Calculated properties

| compound | symmetry | case | measured | theory | result |
|---|---|---|---|---|---|
| Si$_{4}$TaTiZr$_{2}$ | Pmm2, #25 | +0.8% uniaxial strain along [010] | - | PET-OMAD-S (machine-learned potential) | V/N 16.2 Å^3/atom |
| ferroelectric NNaO$_{2}$ | - | +2% uniaxial strain along [010] | unstrained NNaO2 (Imm2): volume = 13.83 Å³/atom (diffraction) | PBE+D3 | V/N 13.6 Å^3/atom |
| MoN$_{2}$V | P$\bar{6}$m2, #187 | +1% biaxial strain in the (0001) plane | - | MACE-MPA-0 (machine-learned potential) | V/N 9.6 Å^3/atom |
| AlB2-type TaB2 | P6/mmm | +1.5% biaxial strain in the (0001) plane, other dimensions held | - | PBEsol | density of electronic states g(E) within roughly 0.2 eV on either side of the Fermi level 0.333 states/eV per atom; Fermi-surface average of v$_{F}$ 8.603 10⁵ m/s; ΔE vs. the undeformed cell 9.264 meV/atom; mean in-plane stress σ$_{∥}$ (positive = tensile) 10.70 GPa |